DFT results

formula  space group  case  method  remark  result  measured
VMnIrRh  Pmmm  +4.5% biaxial strain in the (001) plane, other dimensions held  r2SCAN  doubtful  density of states within about 0.2 eV of the Fermi level 1.058 states/eV per atom; mean Fermi velocity 3.210 10⁵ m/s; spin polarisation near the Fermi level -13.93 %; largest spin moment on one atom 3.774 μB; orbital moment of the most magnetic element 0.020 μB; energy relative to the unstrained cell 71.06 meV/atom  -
tetragonal TaZnGa2  P4/mmm  -  r2SCAN  doubtful  mean Fermi velocity 6.378 10⁵ m/s  -
Sr2NiWO6  I4/m  +2% uniaxial strain along [001]  r2SCAN  -  largest spin moment on one atom 1.688 μB  Sr2NiWO6 (I4/m): ordered moment = 1.9 μB (for Ni, give or take 0.2, at 1.5 K, by neutron diffraction, on a powder)
monoclinic C8H4As2  P2_1/c  -  HSE06+D3  -  density 1.879 g/cm³; mean distance to the nearest neighbour 1.257 Å; lattice constant a 4.419 Å; lattice constant b 8.210 Å; lattice constant c 12.54 Å; β of the conventional cell 103.7 °  -
tetragonal Y2Ni3SnGe4  P-4m2  -  HSE06  -  volume 17.1 Å³/atom  -
monoclinic C3H3IN2O3  P2_1/m  -  r²SCAN+D3(BJ)  -  calculated smallest direct gap 3.044 eV  -
Ge2Bi2Te5  P1  P1 order with 56% unlike pairs  PBE0  doubtful: it includes the strain energy of another functional's geometry  energy relative to the Cm order -2.468 meV/atom  -
trigonal Cs2LiCrF6  P-3m1  -  PBEsol+SOC  -  calculated band gap 2.44 eV  -
Sr2SnO4  P42/ncm  +2.4% biaxial strain in the (001) plane  OFR2  -  calculated smallest direct gap 2.820 eV  unstrained Sr2SnO4 (Cmce): optical gap = 4.6 eV (roughly, at an unstated temperature, by optical absorption)
orthorhombic HfPtGe  Pnma  -  r2SCAN  -  bulk modulus 193 GPa  -
rhombohedral CdInPS  R3m  -  LDA  -  energy of formation -0.45 eV/atom  -
Ti2Si5C7  R3m  -  GFN1-xTB (tight binding)  -  mean electron mass 1.19 m_e  -
CuNbO3  P21/c  +2% biaxial strain in the (001) plane, other dimensions held  evGW@r²SCAN  -  calculated band gap 1.80 eV  unstrained CuNbO3 (monoclinic, C2/m): band gap = 2.0 eV
Ti4Ni3  P6/mmm  -  BEEF-vdW  -  energy of formation -0.32 eV/atom  -
cubic CePt4In  F-43m  (001)-plane biaxial strain: -1%  PET-OMat-S (machine-learned potential)  -  energy relative to the unstrained cell 2.371 meV/atom; mean in-plane stress, positive in tension -2.054 GPa  -
monoclinic LiHSe  Cc  -  HSE06+BSE  -  binding energy of the lowest direct exciton 0.576 eV; energy of the lowest bright exciton 3.246 eV; reflectance at 589 nm 13.17 %; refractive index at 589 nm 2.139  -